Compound	Space group	Method	Result	measured
Li3GaAlInO6	Cm	PBE	harmonic mean of the directional hole effective masses 1.242 m_0; ΔE_mix vs. C2/m Li3GaAl2O6 and C2/m Li3GaIn2O6 22.95 meV atom⁻¹	-
Ge	-	MACE-MPA-0 (machine-learned potential)	average volume per atom 23.4 Å^3/atom	volume = 22.63 Å³/atom (298 K, diffraction)